LiMg [P-6m2] (ε_biax = +1.5% in the (10-10) plane, all other strains zero) was studied in MEAM (force field) (remark: without LO-TO splitting), where its highest Γ-point phonon frequency equals 216 1/cm.
Within MACE-MPA-0 (machine-learned potential), TiCoAl2 [Fm-3m] is found to have a minimum optical phonon frequency ω_min at the Γ point (imaginary modes negative) of 89.01 1/cm.
Within PET-OMAD-S (machine-learned potential), In4Ga2Sb3As3 [Cm] is found to have a K_0 of 49 GPa.
LiCa3MgB3N6 [R-3m] (+2.4% equibiaxial strain in (0001)) was studied in GGA-PBEsol, where its low-frequency dielectric constant equals 20.
Within GGA-PBEsol, MgZn2O3 [P6_3mc] is found to have a total energy minus that of the P3m1 configuration in which 33% of pairs are unlike of 0.286 meV/atom.
Within AM05, PtSi [F-43m] is found to have an average volume per atom of 19 Å³/atom. Measurements on PtSi (Pnma) find a volume of 14.79 Å³/atom (diffraction).
Within GGA-PBE, SiC [Imm2] is found to have a DOS within ~0.2 eV of E_F of 0.137 states/eV per atom, a G_VRH of 131.7 GPa and a Young's modulus (Voigt–Reuss–Hill average) of 323.3 GPa. In the lab, SiC (phase not stated) shows a shear modulus of 192 GPa and a Young's modulus of 440 GPa (298 K).
CoPt2NiSi4 [Pm] (under uniaxial strain of -1% in the [001] direction) was studied in GGA-PBEsol, where its average volume per atom equals 13 Å³/atom.